First-principles data

MoRu (space group Pm-3m)
functional: PBE
D$_{calc}$: 10.86 g/cm³
mean nearest-neighbour distance: 2.695 Å
cell parameter a: 3.112 Å
minimum distance from Ru to any other atom: 2.695 Å

fcc Zr
functional: PBEsol
D$_{calc}$: 6.837 g/cm³
mean nearest-neighbour distance: 3.153 Å
cell parameter a: 4.459 Å
minimum distance from Zr to any other atom: 3.153 Å
experiment: Zr (P63/mmc): density = 6.506 g/cm³ (at STP)

Mg3SnO (space group Pm-3m)
functional: PBEsol
D$_{calc}$: 4.210 g/cm³
mean nearest-neighbour distance: 2.351 Å
cell parameter a: 4.343 Å
average distance from the Mg site to its 2 nearest neighbors: 2.171 Å

AuCuO$_2$ (space group R$\bar{3}$m, No. 166)
functional: PBEsol
D$_{calc}$: 8.664 g/cm³
mean nearest-neighbour distance: 1.891 Å
cell parameter a: 3.475 Å
lattice parameter c: 16.09 Å
average distance from the Au site to its 6 nearest neighbors: 2.195 Å

ordered In$_{0.5}$Ga$_{0.5}$Sb (space group P3m1, No. 156)
functional: PBE
D$_{calc}$: 5.357 g/cm³
mean nearest-neighbour distance: 2.742 Å
cell parameter a: 4.529 Å
lattice parameter c: 7.470 Å
average distance from the Sb site to its 4 nearest neighbors: 2.784 Å

tetragonal TaAgO$_3$
functional: PBE
D$_{calc}$: 8.945 g/cm³
mean nearest-neighbour distance: 2.118 Å
cell parameter a: 5.593 Å
lattice parameter c: 3.997 Å
average distance from the Ag site to its 12 nearest neighbors: 2.814 Å
experiment: TaAgO3 (perovskite type): density = 9.244 g/cm³ (X-ray cell volume)

CsBiO2 (space group C2/c)
functional: PBE
D$_{calc}$: 5.912 g/cm³
mean nearest-neighbour distance: 2.329 Å
cell parameter a: 8.469 Å
lattice constant b: 9.773 Å
lattice parameter c: 6.088 Å
lattice angle β of the conventional cell: 123.5 °

Cr$_2$W$_4$CN (space group P$\bar{3}$m1, No. 164)
functional: PBE
remark: doubtful
D$_{calc}$: 14.12 g/cm³
mean nearest-neighbour distance: 2.259 Å
cell parameter a: 2.975 Å
lattice parameter c: 13.27 Å
average distance from the W site to its 3 nearest neighbors: 2.127 Å

Cu4AlSi (space group P-6m2)
functional: PBE
D$_{calc}$: 6.667 g/cm³
mean nearest-neighbour distance: 2.452 Å
cell parameter a: 4.151 Å
lattice parameter c: 5.161 Å
mean first-shell distance ⟨R⟩ for the Cu site: 2.660 Å

TaKS$_3$ (space group Pm$\bar{3}$m, No. 221)
functional: PBE
D$_{calc}$: 4.557 g/cm³
mean nearest-neighbour distance: 2.635 Å
cell parameter a: 4.866 Å
average distance from the S site to its 2 nearest neighbors: 2.433 Å

Ga$_2$Na (space group I4/mmm, No. 139)
functional: PBEsol
D$_{calc}$: 4.607 g/cm³
mean nearest-neighbour distance: 2.899 Å
cell parameter a: 2.943 Å
lattice parameter c: 13.52 Å
average distance from the Ga site to its 12 nearest neighbors: 2.995 Å

Ta$_3$WSe$_2$Te$_6$ (space group P3m1, No. 156)
functional: rev-vdW-DF2
D$_{calc}$: 9.032 g/cm³
mean nearest-neighbour distance: 2.739 Å
cell parameter a: 3.573 Å
lattice parameter c: 27.44 Å
average distance from the Ta site to its 6 nearest neighbors: 2.738 Å

PdMo$_3$ (space group Pm$\bar{3}$m, No. 221)
functional: PBEsol
D$_{calc}$: 10.91 g/cm³
mean nearest-neighbour distance: 2.769 Å
cell parameter a: 3.916 Å
average distance from the Pd site to its 12 nearest neighbors: 2.769 Å

ordered PbS$_{0.25}$Se$_{0.5}$Te$_{0.25}$ (space group Pm, No. 6)
functional: PBE
D$_{calc}$: 6.334 g/cm³
mean nearest-neighbour distance: 2.958 Å
cell parameter a: 6.290 Å
lattice constant b: 4.838 Å
lattice parameter c: 9.876 Å
lattice angle β of the conventional cell: 90.12 °

cubic TiS$_2$ (space group Fd$\bar{3}$m, No. 227)
functional: PBEsol
D$_{calc}$: 3.351 g/cm³
mean nearest-neighbour distance: 2.405 Å
cell parameter a: 9.612 Å
average distance from the Ti site to its 6 nearest neighbors: 2.405 Å
experiment: TiS2 (hexagonal, P-3m1): density = 3.22 g/cm³

ordered KTa$_{0.5}$Nb$_{0.5}$O$_3$ (space group Fm$\bar{3}$m, No. 225), biaxial ε$_∥$ = -0.8%, (001) plane
functional: PBE
D$_{calc}$: 5.785 g/cm³
mean nearest-neighbour distance: 2.163 Å
minimum first-shell distance around K: 2.822 Å
longest center-to-vertex distance in the K coordination polyhedron: 2.838 Å
(001) out-of-plane strain: 0.306 %

TcO$_2$ (space group Fm$\bar{3}$m, No. 225)
functional: PBEsol
D$_{calc}$: 7.794 g/cm³
mean nearest-neighbour distance: 2.079 Å
cell parameter a: 4.802 Å
minimum distance from Tc to any other atom: 2.079 Å
experiment: TcO2 (P21/c): density = 6.9 g/cm³

Cd$_2$BaSb$_2$ (space group Cmc2$_1$, No. 36)
functional: PBEsol
D$_{calc}$: 6.605 g/cm³
mean nearest-neighbour distance: 2.993 Å
cell parameter a: 4.561 Å
lattice constant b: 18.78 Å
lattice parameter c: 7.112 Å
mean first-shell distance ⟨R⟩ for the Cd site: 3.255 Å

Zr$_4$CaO$_8$ (space group R$\bar{3}$m, No. 166)
functional: PBEsol
D$_{calc}$: 4.498 g/cm³
mean nearest-neighbour distance: 2.150 Å
cell parameter a: 6.375 Å
lattice parameter c: 16.77 Å
average distance from the Zr site to its 6 nearest neighbors: 2.150 Å

Tl-1201 (Sr2CuTlO5) (space group P4/mmm)
functional: PBE
D$_{calc}$: 6.807 g/cm³
mean nearest-neighbour distance: 2.187 Å
cell parameter a: 3.752 Å
lattice parameter c: 9.065 Å
average distance from the Sr site to its 9 nearest neighbors: 2.687 Å

L10 ZnPt
functional: PBE
D$_{calc}$: 14.79 g/cm³
mean nearest-neighbour distance: 2.694 Å
cell parameter a: 2.877 Å
lattice parameter c: 3.533 Å
average distance from the Pt site to its 12 nearest neighbors: 2.755 Å
experiment: a = 2.864, c = 3.51 Å (diffraction)

CuLiCl$_2$ (space group R$\bar{3}$m, No. 166)
functional: r²SCAN
D$_{calc}$: 3.530 g/cm³
mean nearest-neighbour distance: 2.548 Å
cell parameter a: 3.628 Å
lattice parameter c: 17.50 Å
average distance from the Cu site to its 6 nearest neighbors: 2.543 Å

PbAl2HfO6 (space group Imm2)
functional: PBE
D$_{calc}$: 8.175 g/cm³
mean nearest-neighbour distance: 1.984 Å
cell parameter a: 5.452 Å
lattice constant b: 7.538 Å
lattice parameter c: 5.295 Å
average distance from the Pb site to its 5 nearest neighbors: 2.518 Å

Mo2N (space group R-3m)
functional: r2SCAN+D3(BJ)
D$_{calc}$: 9.599 g/cm³
mean nearest-neighbour distance: 2.142 Å
cell parameter a: 2.874 Å
lattice parameter c: 14.94 Å
average distance from the Mo site to its 3 nearest neighbors: 2.142 Å
experiment: Mo2N (cubic, Fm-3m): density = 9.46 g/cm³ (298 K)